Simulation summary

With PET-OMat-S (machine-learned potential), we obtain for Ru3AgCo3 in R3m an atomic volume of 13.2 Å3/atom.
Calculations on CsTl2NbSe4 in I-42m with HSE yield an atomic volume of 35.4 Å3/atom.
Experimentally, unstrained CrSi (P213) has a volume of 12.33 Å³/atom (diffraction). With r²SCAN, we obtain for chromium monosilicide (CrSi) in P21/c (-3% strain applied along the [100] axis) an atomic volume of 11.6 Å3/atom.
Experimentally, NbAs (I41md) has a volume of 17.39 Å³/atom (diffraction). With r²SCAN, we obtain for NbAs in I41md an atomic volume of 17.6 Å3/atom.